Calculations on Zn2HfSnO6 (R3) (at 16 GPa) with GGA-PBEsol (remark: without LO-TO splitting) yield a maximum zone-center phonon frequency (no LO-TO splitting) of 785 1/cm.

Calculations on defect chalcopyrite cadmium thioaluminate with HSE06@PBE yield a calculated bandgap of 4.01 eV. Measurements on it find an optical gap of 3.94 eV (assuming a direct transition, at 85 K, from optical transmittance and reflectance, on a single crystal).

With GGA-PBEsol, we obtain for rhombohedral Al1 Ga3 O6 (R3, rhombohedral) (remark: without LO-TO splitting) a maximum zone-center phonon frequency (no LO-TO splitting) of 687 1/cm.

With GGA-PBE, we obtain for tetragonal Ca1 S3 V1 (P4mm, tetragonal) (NSP calculation) an a-axis lattice constant of 4.509 Å, a lattice parameter c of 5.569 Å, a density of 2.745 g/cm³ and a mean nearest-neighbor separation of 2.351 Å.

With MACE-MPA-0 (machine-learned potential), we obtain for cubic Cl8 Co1 Li6 (Fm-3m, cubic) a heat of formation of -1.66 eV/atom.

With GGA-PBE, we obtain for orthorhombic As2 Ga1 In2 P1 (Imm2, orthorhombic) (ε_biax = +0.5% in the (100) plane) (remark: without LO-TO splitting) a maximum zone-center phonon frequency (no LO-TO splitting) of 302 1/cm.

Calculations on B3Al2Sb5 (Imm2) with SevenNet-0 (machine-learned potential) yield a Debye temperature from elastic constants of 274.7 K.

With PBE+D3(BJ), we obtain for hexagonal Mo1 Re1 Te4 (P-6m2, hexagonal) a mean atomic volume of 24.2 Å³ per atom.

Calculations on trigonal Mo2 S1 Se3 (P3m1, trigonal) with PBE+D3(BJ) yield an a-axis lattice constant of 3.242 Å, a lattice parameter c of 12.54 Å, a density of 6.703 g/cm³ and a mean nearest-neighbor separation of 2.485 Å.

Calculations on monoclinic Al2 Ga1 N4 Sc1 (Cm, monoclinic) (uniaxially strained by -4.5% along [010]) with GGA-PBEsol yield an electron effective mass of 0.30 m_e.

Calculations on BaCrSb2 (I4/mmm) (+1.6% uniaxial strain along [001]) with GGA-PBEsol yield a net magnetization of 0.00 Bohr magnetons per atom.

With PET-OMat-S (machine-learned potential), we obtain for Sc3BSn (Pm-3m) (on the lattice of Sc3BPb) a G_H of 66.92 GPa, an E_VRH of 157.2 GPa, an elastic stiffness constant C11 of 187.0 GPa, an elastic stiffness constant C12 of 27.41 GPa, an elastic stiffness constant C44 of 59.50 GPa and a Poisson's ratio from the Hill-averaged bulk and shear moduli of 0.175.

With r²SCAN, we obtain for monoclinic Al1 B1 Sb2 (C2/m, monoclinic) (remark: doubtful: it includes the strain energy of another functional's geometry) a heat of formation of 0.19 eV/atom.

With SevenNet-l3i5+D3(BJ) (machine-learned potential), we obtain for tetragonal Al1 In1 N4 Y2 (P-4m2, tetragonal) (uniaxially strained by -0.5% along [100]) an E_strain of 0.084 meV atom⁻¹ and a uniaxial tensile stress (negative in compression) of -0.373 GPa.

Calculations on MgZnTe2 (P-4m2) with GGA-PBEsol yield a minimum optical phonon frequency ω_min at the Γ point (imaginary modes negative) of 52.88 1/cm, an ε_∞ (isotropic average) of 7.161 and a mean long-wavelength refractive index of 2.676.

Calculations on GaAlNP (R3m) with PET-OMAD-S (machine-learned potential) yield an incompressibility of 108 GPa.

With GGA-PBEsol, we obtain for SnGeSi3 (R3m) a heat of formation of 0.10 eV/atom.

Calculations on CdAl2O4 (I-4) (at 4 GPa) with PBE0@PBE yield a calculated E_g (direct) of 5.692 eV.

Calculations on 3R-MoS2 (R3m) (-1.5% biaxial strain in the (0001) plane) with PBE+D3(BJ) yield a minimum optical phonon frequency ω_min at the Γ point (imaginary modes negative) of 289.6 1/cm.

Calculations on orthorhombic Al2 In2 P1 Sb3 (Pmm2, orthorhombic) with MACE-MPA-0+D3(BJ) (machine-learned potential) yield a minimum optical phonon frequency ω_min at the Γ point (imaginary modes negative) of 41.90 1/cm.

Calculations on orthorhombic Ge2 Pd1 Pt5 Si1 (Amm2, orthorhombic) (uniaxially strained by -1.5% along [010]) with r²SCAN yield a mean atomic volume of 15.1 Å³ per atom.

With PET-OMAD-S (machine-learned potential), we obtain for orthorhombic Cl1 P2 Pb1 Ta1 (Ima2, orthorhombic) (remark: without LO-TO splitting) a maximum zone-center phonon frequency (no LO-TO splitting) of 512 1/cm.

With GGA-PBEsol, we obtain for cubic silicon dioxide (SiO2) (P213, cubic) a mean atomic volume of 15.4 Å³ per atom. Measurements on it find a volume of 15.29 Å³/atom (diffraction).

With GGA-PBEsol, we obtain for CaCu5-type SrCu5 (P6/mmm, hexagonal) an a-axis lattice constant of 5.158 Å, a lattice parameter c of 3.963 Å, a density of 7.372 g/cm³ and a mean nearest-neighbor separation of 2.562 Å. In the lab, SrCu5 (P6/mmm) shows a = 5.261, c = 4.058 Å (diffraction).